rev-vdW-DF2 gives a (100)-oriented surface of tetragonal Nb2In5 in P4/mbm (thickness t = 15.0 Å) a calculated band gap of 0.00 eV.

HSE12 gives a (001)-oriented surface of orthorhombic SrBiAs in Cmcm (thickness t = 6.5 Å) a calculated band gap of 0.00 eV.

DFT-LDA gives orthorhombic InGaSe2 in Pmm2 a calculated band gap of 0.42 eV.

r2SCAN meta-GGA predicts that Mn4AlFeCo2C8 in C2 has a calculated band gap of 0.00 eV.

PBEsol0 gives monoclinic Zn4Si3GeO12 in Cm a calculated band gap of 5.93 eV.

r2SCAN meta-GGA predicts that a (10-10)-oriented surface of hexagonal Y3Rh2NiIn3 in P-62m (thickness t = 19.3 Å) has a calculated band gap of 0.00 eV.

HSE06 hybrid DFT gives Hf2Nb3TiC6 in C2/m a calculated band gap of 0.00 eV.

When bulk AlN (wurtzite, P63mc) is measured, the band gap is 6.2 eV (300 K, direct). AM05 predicts that a (110)-oriented surface of tetragonal AlN (aluminum nitride) in P42/mnm (thickness t = 5.6 Å) has a calculated band gap of 1.79 eV.

Experiment gives Mg2Si (Fm-3m) a band gap of 0.77 eV (extrapolated to 0 K). DFT (PBEsol) gives cubic Mg2Si (magnesium silicide) in Fm-3m (remark: doubtful: the gap is so narrow that the bands may be crossed or inverted) a calculated band gap of 0.11 eV.

r²SCAN+rVV10 gives the (110) surface of MgZnSi2O6 in C2/c (12.9 Å film) a calculated band gap of 4.01 eV.

HSE06 hybrid DFT gives the (010) surface of CaAl2O4 in P21/m (5.7 Å film) a calculated band gap of 5.18 eV.

r2SCAN meta-GGA gives a (11-20)-oriented surface of trigonal MnFe2Ni in P3m1 (thickness t = 3.7 Å) a calculated band gap of 0.00 eV.

HSEsol predicts that a (100)-oriented surface of tetragonal SrPd2Si2 in I4/mmm (thickness t = 8.5 Å) has a calculated band gap of 0.00 eV.

HSEsol predicts that Sc2AsSb in R-3m has a calculated band gap of 0.00 eV.

HSE06 hybrid DFT gives the (010) surface of Sc6GeS5 in C2/m (16.5 Å film) a calculated band gap of 0.00 eV.

HSE06 hybrid DFT predicts that a (001)-oriented surface of β-bismuth ferrite (thickness t = 5.4 Å) (remark: not the ground state) has a calculated band gap of 2.30 eV.

HISS predicts that tetragonal VRh2Ga in I4/mmm has a calculated band gap of 0.00 eV.

DFT (PBEsol) gives antiferroelectric sodium cyanide a calculated band gap of 4.97 eV.

HSE06 hybrid DFT gives a (110) thin film of Sc3Pd2Zn (roughly 9 angstroms thick) a calculated band gap of 0.00 eV.

TASK predicts that tetragonal CoIn2 in I4/mcm has a calculated band gap of 0.00 eV.

When SnO2 (phase not stated) is measured, the band gap is 3.5 eV (before swift heavy ion irradiation). M05-2X predicts that cubic tin dioxide in Pa-3 has a calculated band gap of 6.50 eV.

DFT-LDA predicts that orthorhombic LaCo2Zn5 in Immm has a calculated band gap of 0.00 eV.

DFT-LDA predicts that the (10-10) surface of Y3NiGa3Si2 in P-62m (5.9 Å film) has a calculated band gap of 0.00 eV.

HSE06 hybrid DFT predicts that a (110)-oriented surface of cubic RhPdNiAl in F-43m (thickness t = 6.3 Å) has a calculated band gap of 0.00 eV.

r2SCAN meta-GGA gives a (110)-oriented surface of cubic MgPtPdAl in F-43m (thickness t = 13.1 Å) a calculated band gap of 0.00 eV.

When WSSe (P3m1) is measured, the optical gap is 1.84 eV (film, 1 layer, photoluminescence band centre). HSE06+D3(BJ) gives a two-dimensional (2D) nanosheet of monoclinic WSSe in Pm (layer count 2) a calculated band gap of 1.81 eV.

HISS+SOC gives a two-dimensional (2D) nanosheet of monoclinic InAlS3 in C2/m (1-layer slab) a calculated band gap of 3.24 eV.

DFT (PBEsol) gives In2Al3Sb5 in I-4m2 a calculated band gap of 0.66 eV.

optB88-vdW predicts that a (10-10)-oriented surface of trigonal Pb4Cd2Se5Te in P-3m1 (thickness t = 7.4 Å) has a calculated band gap of 0.75 eV.

HSE03 predicts that the (001) surface of RuRh5Al6 in Immm (12.6 Å film) has a calculated band gap of 0.00 eV.

HSEsol+SOC gives a (100)-oriented surface of tetragonal K4OBr2 in I4/mmm (thickness t = 12.8 Å) a calculated band gap of 2.08 eV.

vdW-DF3-opt1 gives tetragonal PbSiGe6 in I-4 a calculated band gap of 0.00 eV.